Simulation summary

Crystal & Symmetry & Case & observed & Functional & Remark & Result \\
\hline
B2 IrGa & - & - & volume = 13.55 Å³/atom (diffraction) & PET-OMAD-S (machine-learned potential) & - & mean atomic volume 14 A^3/atom \\
Ag$_6$InSn & P4/mmm & neutral vacancy on the Ag sublattice (next to 8 Ag, 2 In and 2 Sn), 32-atom supercell & - & PBEsol & - & average nearest-neighbor outward relaxation at the defect site -0.036 Å; maximum change in position of a host atom 0.107 Å \\
2H-AlP & - & neutral P antisite on the Al site, 48-atom supercell & undoped AlP (F-43m): band gap = 2.52 eV (0 K, indirect) & PBE & - & calculated max. energy gap near E$_F$ 1.008 eV; calculated HOMO-LUMO gap 0.822 eV \\
In2AlGaS2Te2 & C2 & - & - & rVV10 & doubtful: it includes the strain energy of another functional's geometry & mixing energy relative to InGaSTe and InAlSTe in the C2 structure 80.76 meV atom⁻¹ \\
zinc-blende GaP & F-43m & (110) surface, 11.5 Å film & surface energy = 1.5 J/m² (single crystal, (110) face, indentation bend fracture) & PBE & - & surface formation energy 0.7 J m-2 \\
HfSSe & - & neutral vacancy on the Se sublattice in a sheet, 36-atom supercell & - & WC & - & workfunction 4.9 eV \\
Mo2P2O & R-3m & (0001) surface, 12.4 Å film & - & LDA & - & N(E) within ~0.2 eV of E$_F$ 0.783 states/eV per atom \\
Ag4Br3Cl & Pm-3m & Pb substituting for Ag (next to 4 Br and 2 Cl), 1 in 16 & - & PBE & - & a-axis lattice constant 5.850 Å; average bond length at the dopant site (6 nearest neighbors) 3.001 Å; change in average atomic volume 3.375 % \\
(0001)-oriented ilmenite MgSnO$_3$ surface & - & 9.4 Å thin film & - & PBE+D3(BJ) & - & VBM depth below vacuum 6.1 eV \\
WMoSi$_4$ & Imma & - & - & SevenNet-0 (machine-learned potential) & - & bulk modulus 213 GPa \\
TiSnSe$_4$ & P2/m & As substituting for Se (next to 1 Sn and 2 Ti), 1 in every 16 substituted & - & r2SCAN+D3(BJ) & - & a-axis lattice constant 6.043 Å; lattice parameter b 3.786 Å; lattice constant c 6.529 Å; average bond length at the dopant site (3 nearest neighbors) 2.603 Å; change in average atomic volume 2.964 % \\
(11$\bar{2}$0)-oriented TaNbN$_2$ surface & P$\bar{6}$m2 & 4.4 Å thin film & - & PBE & - & surface formation energy 3.0 J m-2 \\
VHfTaSe$_6$ & R3 & two-dimensional crystal, 1L & - & PBE+D3(BJ) & - & spin polarisation near the Fermi level 42.54 % \\
HfGeO4 & Cmmm & neutral O vacancy (next to 1 Ge and 2 Hf), under -0.8% of biaxial strain in the (010) plane (on the ordered crystal's own axes), 24-atom cell, from the pure elements & - & RPBE & doubtful: it includes the strain energy of another functional's geometry & defect formation energy 4.4 eV \\
CdSn$_3$O$_4$ & Amm2 & two-dimensional crystal, 2 layers thick & - & PBE+D3(BJ) & - & calculated E$_{gap}$ 0.6 eV \\
BN & P-6m2 & neutral B interstitial, 36-atom cell, B-rich & - & rev-vdW-DF2 & - & defect formation energy 6.0 eV \\
(11$\bar{2}$0)-oriented RhCo surface & P$\bar{6}$m2 & 4.0 Å thin film & - & PBE & - & average nearest-neighbor distance 2.409 Å; z$_{max}$ − z$_{min}$ of the slab's atomic positions 2.603 Å; separation of the closest pair of atoms 2.244 Å \\
TaNbCo$_6$ & P4/mmm & - & - & MACE-MPA-0 (machine-learned potential) & - & mean atomic volume 12 A^3/atom \\
CsBrF & I4/mmm & - & - & LDA & - & calculated minimum direct band gap 2.484 eV \\
Ag & Fm-3m & (001) surface, 4.1 Å film & Ag (Fm-3m): mean surface energy = 1.14 J/m² & SCC-DFTB (tight binding) & - & surface formation energy 1.2 J m-2 \\
SnPt$_2$SSe$_5$ & Cm & two-dimensional crystal, 1L & - & PBE+D3(BJ) & doubtful & VBM depth below vacuum 5.5 eV \\
(001)-oriented Ge surface & Cmcm & 6.6-Å-thick slab passivated with hydrogen & - & HSE06@PBE & - & VBM depth below vacuum 4.6 eV \\
(100)-oriented orthorhombic ZnSiN$_2$ surface & - & 5.2 Å thin film & - & PBE & - & electron affinity χ 3.1 eV \\
BO$_2$N & Pmm2 & two-dimensional crystal, 1L & - & PBE+D4 & - & calculated E$_{gap}$ 0.3 eV \\